According to r²SCAN, Li4CuNI2 [Immm] has a V/N of 20.0 Å3/atom. At the HSE06 level, MgLaCu2P2 [P-3m1] shows a V/N of 17.5 Å3/atom. At the TPSSh level, KTlS2 [P-6m2] shows a V/N of 31.2 Å3/atom. According to SevenNet-0 (machine-learned potential), BaAg2SnS4 [I222] has a V/N of 26.1 Å3/atom. Measurements on it find a volume of 24.78 Å³/atom (diffraction). According to SCAN+rVV10, NaLiZnO2 [P3m1] has a V/N of 10.5 Å3/atom. According to r2SCAN+SOC, La2PtAl3 [R-3m] (at 2 GPa) has a V/N of 20.7 Å3/atom. At the PET-OMAD-S (machine-learned potential) level, Cs2MgIBr3 [Immm] shows a V/N of 38.5 Å3/atom. According to HISS, Ga5N3Sb2 [R3m] has a V/N of 16.8 Å3/atom. At the MACE-MPA-0 (machine-learned potential) level, LiFeZrSnO6 [R3] (remark: not the ground state) shows a V/N of 11.7 Å3/atom. At the PBEsol level, Na2InAlSe4 [I-4] shows a V/N of 27.8 Å3/atom. According to PET-MAD-S 1.6 (machine-learned potential), Sr2Sn [Fm-3m] (at 8 GPa) has a V/N of 34.4 Å3/atom. Measurements on Sr2Sn (Pnma) at ambient pressure find a volume of 37.94 Å³/atom (diffraction). At the r²SCAN level, B4CO4 [I-4] (at 10 GPa) shows a V/N of 6.5 Å3/atom. According to HSE06, Be5Ti [P6/mmm] has a V/N of 9.3 Å3/atom. According to HSEsol, MoW3 [Immm] (-2% biaxial strain in the (010) plane) has a V/N of 15.1 Å3/atom. According to PET-MAD-S 1.6 (machine-learned potential), PdSn [P63/mmc] has a V/N of 20.2 Å3/atom. As measured, PdSn (Pnma) has a volume of 18.74 Å³/atom (diffraction). At the MS0 level, Nb3In [Pm-3n] (at 3 GPa) shows a V/N of 18.1 Å3/atom. As measured, Nb3In (Pm-3n) at ambient pressure has a volume of 18.64 Å³/atom (diffraction).